Calculated properties

When PbSb2Te4 (R-3m) is calculated with r2SCAN+rVV10, the electron band mass is 0.20 m_e. When lanthanum platinum boride (LaPt4B) (P6/mmm) is calculated with r2SCAN, the Pt–B nearest-neighbor distance is 2.21 Å, the d_NN(Pt–Pt) is 2.75 Å and the La–Pt nearest-neighbor distance is 3.15 Å. When Na2CuAs (Cmcm) is calculated with r2SCAN, the bulk modulus is 34 GPa. When Y3Co2Ga3 (Cmcm) is calculated with r2SCAN, the avg. Bader charge (Y) is 1.56 e, the avg. Bader charge (Co) is -0.81 e and the avg. Bader charge (Ga) is -1.02 e. We ran r2SCAN on Bi2BrErO4 (P4/mmm) and found that its Pugh's ratio B/G is 1.77, its longitudinal wave speed c_L is 3.91 km s⁻¹, its S-wave velocity V_S is 2.22 km s⁻¹, its average sound velocity is 2.47 km s⁻¹, its Debye temperature T_D is 285 K and its κ_min is 0.70 W m⁻¹ K⁻¹. When sodium plutonium molybdenum oxide (NaPuMo2O8) (I-4) is calculated with r2SCAN, the bulk modulus is 74 GPa. We ran r2SCAN on ClO4PbTc (Pmn21) and found that its valence-band separation E_v1 − E_v2 is 0.11 eV. We ran r2SCAN on Zr2FeH5 (P4/ncc) and found that its atomic volume is 8.5 Å³ per atom. We ran r2SCAN on potassium copper selenide (KCu2Se2) (I4/mmm) and found that its bulk modulus is 38 GPa. When intermetallic MnRh (Cmmm) is calculated with r2SCAN, the atomic volume is 13.8 Å³ per atom. When MnRh (Pm-3m) is measured, the volume is 14.10 Å³/atom (diffraction). We ran HSE06 on thallium neptunium zirconium sulfide (Tl3Np2ZrS6) (C2/m) and found that its calculated VBM–CBM gap is 0.15 eV. When intermetallic Co3Pt13 (Amm2) is calculated with r2SCAN, the atomic volume is 14.8 Å³ per atom.